DFT results

Pt5TlSi [P4/mmm]
functional: r²SCAN
calculated band gap Eg: 0.00 eV

Pb7Th3Si6O25 [P3]
functional: DD-r2SCANH with spin-orbit coupling
calculated band gap Eg: 4.70 eV

K2SnF6 [P21/c]
functional: HSE
calculated band gap Eg: 7.94 eV

Na2PoI6 [P-31m]
functional: HSE
calculated band gap Eg: 2.35 eV

K2B12H12 [Fm-3]
functional: evGW0
calculated band gap Eg: 8.47 eV

Rb2S [Pnma]
functional: evGW0
calculated band gap Eg: 4.11 eV

YFe3CoB4 [P21/m]
functional: r²SCAN
calculated band gap Eg: 0.00 eV

CuBr-IV
functional: HSE
calculated band gap Eg: 2.48 eV
expt.: CuBr (zinc blende, F-43m): band gap = 3.07 eV (0 K, direct)

chalcopyrite CuAlSe2
functional: DD-r2SCANH with spin-orbit coupling
calculated band gap Eg: 2.48 eV
expt.: band gap = 2.7 eV (chalcopyrite, 298 K)

NaGe2Cl5 [C2]
functional: HSE
calculated band gap Eg: 4.26 eV

RbTl4F5 [I4/m]
functional: r²SCAN
calculated band gap Eg: 3.12 eV

Fe2ReN3 [P-6m2]
functional: r²SCAN
calculated band gap Eg: 0.00 eV

CaAl2O4 [R3m]
functional: r²SCAN
calculated band gap Eg: 3.34 eV

CrO2F2 [Fdd2]
functional: HSE
calculated band gap Eg: 4.34 eV

NaLiTe [P-62m]
functional: HSEsol
calculated band gap Eg: 3.08 eV

Li2MgH4 [Cmmm]
functional: r²SCAN
calculated band gap Eg: 4.57 eV

Bi2CoHfO6 [R3]
functional: r2SCAN+U
calculated band gap Eg: 3.02 eV

Cs34Sr7S24 [P1]
functional: HSE
calculated band gap Eg: 2.95 eV

YPtCl7 [R3]
functional: r2SCAN+D4
calculated band gap Eg: 1.86 eV

BaMgI4 [P4/nbm]
functional: r2SCAN+rVV10
calculated band gap Eg: 3.92 eV

Mg2GaSi2N5 [P21]
functional: HSE
calculated band gap Eg: 5.04 eV

Li3NiCoO5 [P-1]
functional: r2SCAN+U
calculated band gap Eg: 1.29 eV

Sc2Bi [I4/mmm]
functional: r²SCAN
calculated band gap Eg: 0.00 eV

orthorhombic Sr2ScGaO5
functional: DD-r2SCANH with spin-orbit coupling
calculated band gap Eg: 5.74 eV

RbLiSiP2 [P4222]
functional: evGW0
calculated band gap Eg: 2.65 eV

AgOs3O9 [P6/mmm]
functional: GGA-PBEsol
calculated band gap Eg: 0.00 eV

demicheleite-(I) (BiSI)
functional: DD-RSH-CAM with spin-orbit coupling
calculated band gap Eg: 1.89 eV
expt.: band gap = 1.51 eV (powder, diffuse reflectance)

RbRe3Br10 [C2/m]
functional: HSE
calculated band gap Eg: 1.52 eV

NaBeP [Pnma]
functional: LAK
calculated band gap Eg: 2.11 eV

ordered Mg0.25Zn0.75O [Pm-3m]
functional: r2SCANh
calculated band gap Eg: 2.86 eV
expt.: Mg0.25Zn0.75O (alloy, wurtzite, P63mc): band gap = 3.8 eV (film, 300 K, optical absorption)

Al(OH)3 [R3c], nonmagnetic calculation
functional: r2SCAN+U+rVV10
calculated band gap Eg: 6.26 eV

V2AlB6 [P6/mmm]
functional: r²SCAN
calculated band gap Eg: 0.00 eV